Simulation summary

According to PBE, B2 CoGa (space group Pm-3m) has a max. atomic moment of 0.41 μ_B, a saturation magnetization of 0.00 T, an absolute value of the spin polarization at EF of 0.0 % and a FM stabilisation energy against the most favourable competing order of -6 meV per magnetic atom.
According to r2SCAN, AlMo₂Sc₂C₃ (space group P6₃/mmc) has a max. atomic moment of 0.16 μ_B, a saturation magnetization of 0.01 T, an absolute value of the spin polarization at EF of 17 % and a FM stabilisation energy against the most favourable competing order of 5 meV per magnetic atom.
At the PBE level, Eu₂BaSiO₅ (space group I4/mcm) shows a max. atomic moment of 6.69 μ_B, a saturation magnetization of 1.21 T and a FM stabilisation energy against the most favourable competing order of 2 meV per magnetic atom.
According to PBE, MgNiMnF6 (space group C2/m) has a max. atomic moment of 4.16 μ_B, a saturation magnetization of 0.53 T and a FM stabilisation energy against the most favourable competing order of -43 meV per magnetic atom.
According to r2SCAN, Co₂Ba₂O₅ (space group I4/mmm) has a max. atomic moment of 2.38 μ_B, a saturation magnetization of 0.00 T, an absolute value of the spin polarization at EF of 0.0 % and a FM stabilisation energy against the most favourable competing order of -111.2 meV per magnetic atom.
According to r2SCAN, IrRhMn (space group P4/mmm) has a max. atomic moment of 3.61 μ_B, a saturation magnetization of 0.00 T, an absolute value of the spin polarization at EF of 0.0 % and a FM stabilisation energy against the most favourable competing order of -243.8 meV per magnetic atom.
At the r²SCAN+rVV10 level, kagome-staircase V₂Ni₃O₈ shows a max. atomic moment of 1.60 μ_B, a saturation magnetization of 0.00 T and a FM stabilisation energy against the most favourable competing order of -2 meV per magnetic atom. In the lab, it shows an ordered moment of 2.4 μB (single crystal, for Ni, 0.1 K, single-crystal neutron diffraction).
According to r2SCAN, Fe₃Ba₂O₆Te (space group P4₂/mmc) (remark: the magnetic order is undecided) has a max. atomic moment of 3.50 μ_B, a saturation magnetization of 0.00 T and a FM stabilisation energy against the most favourable competing order of -490 meV per magnetic atom.
According to r²SCAN+U, CsFeTiO4 (space group R-3m) has a max. atomic moment of 3.69 μ_B, a saturation magnetization of 0.00 T and a FM stabilisation energy against the most favourable competing order of -129 meV per magnetic atom.
According to r2SCAN, Th₂Gd₂BaO₈ (space group R-3m) has a max. atomic moment of 6.85 μ_B, a saturation magnetization of 0.00 T and a FM stabilisation energy against the most favourable competing order of -2 meV per magnetic atom.
At the r²SCAN+U level, FeLiSiO₄ (space group Pc) shows a max. atomic moment of 3.82 μ_B, a saturation magnetization of 0.00 T and a FM stabilisation energy against the most favourable competing order of -5 meV per magnetic atom.
According to r2SCAN, Fe3Co3Ge2 (space group Pn-3m) has a max. atomic moment of 2.96 μ_B, a saturation magnetization of 1.41 T, an absolute value of the spin polarization at EF of 27 % and a FM stabilisation energy against the most favourable competing order of 116 meV per magnetic atom.
According to r2SCAN, TiLuO₃ (space group P6₃/mmc) (remark: the magnetic order is undecided) has a max. atomic moment of 0.36 μ_B, a saturation magnetization of 0.10 T, an absolute value of the spin polarization at EF of 66 % and a FM stabilisation energy against the most favourable competing order of 1 meV per magnetic atom.
According to r²SCAN+U, Mn₂BeO₄ (space group P2₁/c) has a max. atomic moment of 3.38 μ_B, a saturation magnetization of 0.00 T and a FM stabilisation energy against the most favourable competing order of -12.1 meV per magnetic atom.
According to PBE, Mn₆NaGe₆ (space group P6/mmm) has a max. atomic moment of 2.20 μ_B, a saturation magnetization of 0.80 T, an absolute value of the spin polarization at EF of 30 % and a FM stabilisation energy against the most favourable competing order of 17.5 meV per magnetic atom.
At the r2SCAN level, Ni₂NpSi₂ (space group I4/mmm) shows a max. atomic moment of 3.53 μ_B, a saturation magnetization of 0.00 T, an absolute value of the spin polarization at EF of 0.0 % and a FM stabilisation energy against the most favourable competing order of -24 meV per magnetic atom.
According to r²SCAN+U, MoFe₂O₄ (space group Imma) has a max. atomic moment of 3.47 μ_B, a saturation magnetization of 0.00 T and a FM stabilisation energy against the most favourable competing order of -84 meV per magnetic atom. When MoFe2O4 (inverse spinel, Fd-3m) is measured, the saturation moment per atom is 0.0257 μB (0 K).
At the r2SCAN level, TlGd₂CaN (space group P4/mmm) shows a max. atomic moment of 7.01 μ_B, a saturation magnetization of 0.00 T, an absolute value of the spin polarization at EF of 0.0 % and a FM stabilisation energy against the most favourable competing order of -38 meV per magnetic atom.
At the r2SCAN level, Ag₂LiF₆ (space group Pc) shows a max. atomic moment of 0.42 μ_B, a saturation magnetization of 0.00 T and a FM stabilisation energy against the most favourable competing order of -4 meV per magnetic atom.
At the r2SCAN level, Ti5BiSb4 (space group P-3m1) shows a max. atomic moment of 0.46 μ_B, a saturation magnetization of 0.00 T, an absolute value of the spin polarization at EF of 0.0 % and a FM stabilisation energy against the most favourable competing order of -3 meV per magnetic atom.
According to r²SCAN+U+rVV10, CoTeO₄ (space group Pnc2) has a max. atomic moment of 2.61 μ_B, a saturation magnetization of 0.00 T and a FM stabilisation energy against the most favourable competing order of -9 meV per magnetic atom.
According to r2SCAN, Ni₃Na₅O₈ (space group C2/m) (remark: the magnetic order is undecided) has a max. atomic moment of 0.88 μ_B.
At the r2SCAN level, PtNi₃Ce₄ (space group Pmm2) shows a max. atomic moment of 0.89 μ_B, a saturation magnetization of 0.28 T, an absolute value of the spin polarization at EF of 57 % and a FM stabilisation energy against the most favourable competing order of 9 meV per magnetic atom.
At the r²SCAN+U level, MnPbF₆ (space group R-3) (remark: the magnetic order is undecided) shows a max. atomic moment of 2.51 μ_B, a saturation magnetization of 0.30 T and a FM stabilisation energy against the most favourable competing order of -0.3 meV per magnetic atom.